Computed values

[SevenNet-0 (machine-learned potential)] HfTaO4 (P-4m2): formation energy = -2.95 eV/atom
[DFT-PBE] SnSi₂C₃ (Cm), (001)-plane biaxial strain: +1.5%: volume = 12.7 Å³/atom
[DFT-r2SCAN] rutile germanium dioxide (P4₂/mnm) (remark: doubtful: the result may owe much to the strain of another method's geometry): calculated band gap = 1.80 eV; vs experiment: band gap = 4.68 eV (rutile)
[PBE+rVV10L] hcp osmium: resistivity times mean free path, ρλ (in the basal plane) = 6.492 10⁻¹⁶ Ω m², resistivity times mean free path, ρλ (along c) = 4.378 10⁻¹⁶ Ω m²
[DFT-PBEsol] SnSi₂O₆ (C222): density = 3.081 g/cm³, mean distance to the nearest neighbour = 1.653 Å, lattice constant a = 5.217 Å, lattice constant b = 9.534 Å, lattice constant c = 5.869 Å, mean distance from the Sn site to its 4 nearest neighbours = 1.929 Å
[LDA (VWN)] ordered SnS₀.₅Se₁.₅ (P3m1): density of states within about 0.2 eV of the Fermi level = 0.423 states/eV per atom
[revPBE] NaInF₄ (R3̄m): calculated band gap = 4.13 eV
[DFT (LDA)] HfNbB₂ (Pmn2₁) (remark: doubtful: it includes the strain energy of another functional's geometry): formation energy = -0.80 eV/atom
[DFT-PBEsol] Al₅N₄As (I4̄): lowest optical phonon at the zone centre (negative if imaginary) = 193.0 cm⁻¹, mean electronic relative permittivity = 6.333, long-wavelength refractive index (mean over directions) = 2.517
[PBE+D3(BJ)] trigonal selenium (P3₂21), +3% strain along the [112̄0] axis, no transverse cell relaxation (remark: doubtful): mean electronic relative permittivity = 19.01, long-wavelength refractive index (mean over directions) = 4.360; vs experiment: unstrained Se (P3121): electronic permittivity = 8 (in the basal plane, 298 K, crystalline); unstrained Se (trigonal, P3121): refractive index = 2.78 (at 10000 nm, in the basal plane, constant over 9-23 um)
[MACE-MPA-0 (machine-learned potential)] MoFe₂B₄ (Immm): volume = 8.2 Å³/atom; vs experiment: volume = 8.47 Å³/atom (diffraction)
[DFT-HSE06] ordered Sn₀.₁₂₅Si₀.₃₇₅Ge₀.₅ (Amm2), (001)-plane biaxial strain: +1.2%: calculated band gap = 0.66 eV
[DFT-PBE] L10 MnPd (P4/mmm), [100], [001] shear strain component = +3.6%: calculated band gap = 0.00 eV
[DFT-PBEsol] NaAlHf₂O₆ (P4/mmm): calculated band gap = 0.00 eV
[DFT-PBEsol] Zn3Ga2O6 (R3m): mean electron effective mass = 0.18 m_e
[BLYP] TaVNb₂S₁₀ (Cm): volume = 25.3 Å³/atom
[PBE+D3(BJ)] BiTe (P-3m1), -1.6% biaxial strain in the (0001) plane: volume = 33.2 Å³/atom; vs experiment: unstrained BiTe (P-3m1): volume = 33.89 Å³/atom (diffraction)
[DFT-PBEsol] barium aluminum tantalate (P4/mmm): lowest optical phonon at the zone centre (negative if imaginary) = 105.7 cm⁻¹
[DFT-PBEsol] Na₂CdSe₂ (Ibam): volume = 25.8 Å³/atom
[DFT-HSE06] Pb₂SnTiO₆ (P4/mmm): calculated band gap = 3.07 eV
[DFT-PBE] OII-hafnium oxide, +2% equibiaxial strain in (010), other strain components zero: mean distance to the nearest neighbour = 2.162 Å, shortest distance from Hf to its first shell of neighbours = 2.160 Å, longest distance from Hf to its first shell of neighbours = 2.265 Å
[PET-OMAD-S (machine-learned potential)] GeZrN2 (P-6m2) (remark: without LO-TO splitting): highest zone-center phonon frequency = 520 cm-1
[DFT-r2SCAN] ordered ZnS₀.₅Se₀.₅ (P4̄m2): mean electronic relative permittivity = 5.901
[LDA (VWN)] Zr₃AlC₂ (P6₃/mmc), keeping the Ta₃AlC₂ lattice: density of states within about 0.4 eV of the Fermi level = 0.417 states/eV per atom